| Crystal | Space group | Case | Functional | ΔE$_{f}$ [eV per atom] | expt. |
|---|---|---|---|---|---|
| RbCuH$_{2}$ | Fd-3m, no. 227 | - | r²SCAN | -0.14 | - |
| Co2Be7Si2 | P3m1 | - | PBE | -0.22 | - |
| BaIn2As2 | P63/mmc | - | r²SCAN | -0.81 | - |
| Ag$_{6}$Al$_{2}$Si$_{2}$O$_{9}$ | P-1, no. 2 | - | r²SCAN | -1.84 | - |
| AgCu$_{3}$Co$_{4}$O$_{12}$ | Im-3, no. 204 | - | r²SCAN | -0.87 | - |
| VCl3 | P-1 | - | r2SCAN+U | -1.49 | VCl3 (R-3): formation enthalpy -580.8 kJ/mol (298 K, standard value quoted from the CRC Handbook) |
| CNCl3 | Pnma | - | r2SCAN+rVV10 | 0.02 | - |
| Na2Pt3Tl2 | P6/mmm | - | r²SCAN | -0.19 | - |
| VTcCl$_{6}$ | R-3, no. 148 | - | r2SCAN+U | -1.18 | - |
| RbSn | C2/c, no. 15 | - | r²SCAN | -0.37 | - |
| PdSeS | P2$_{1}$, no. 4 | - | r2SCAN+rVV10 | -0.32 | - |
| Mn$_{4}$NiSiP$_{4}$ | I-42m, no. 121 | - | r²SCAN | -0.34 | - |
| Cu$_{2}$IBr | P-4m2, no. 115 | - | r2SCAN+rVV10 | -0.23 | - |
| LaIr$_{2}$Ge$_{2}$ | C2/m, no. 12 | non-spin-polarized | r²SCAN | -0.61 | - |
| TlS | R-3m, no. 166 | - | r2SCAN+rVV10 | -0.33 | TlS (I4/mcm): formation enthalpy -52.72 kJ/mol, or -0.2732 eV/atom (298 K) |
| Li$_{2}$AuAl | F-43m, no. 216 | - | r²SCAN | -0.52 | - |
| BaAl$_{2}$ThO$_{6}$ | P4/mmm, no. 123 | - | r²SCAN | -3.50 | - |
| W$_{15}$Pd$_{3}$In$_{2}$ | P4/mmm, no. 123 | - | r²SCAN | -0.04 | - |
| ScIn$_{5}$ | Fmmm, no. 69 | - | r²SCAN | -0.26 | - |
| RbMnCl$_{4}$ | R-3, no. 148 | - | r2SCAN+U | -1.62 | - |
| NaRhS$_{2}$ | R-3m, no. 166 | - | PBE | -0.76 | - |
| Hf2Ti3SiAs2 | Cmcm | - | r²SCAN | -0.94 | - |
| Na$_{15}$U$_{2}$P$_{3}$ | P-3m1, no. 164 | - | r²SCAN | -0.30 | - |
| ZnMnF$_{4}$ | Cmmm, no. 65 | - | r2SCAN+U | -2.77 | - |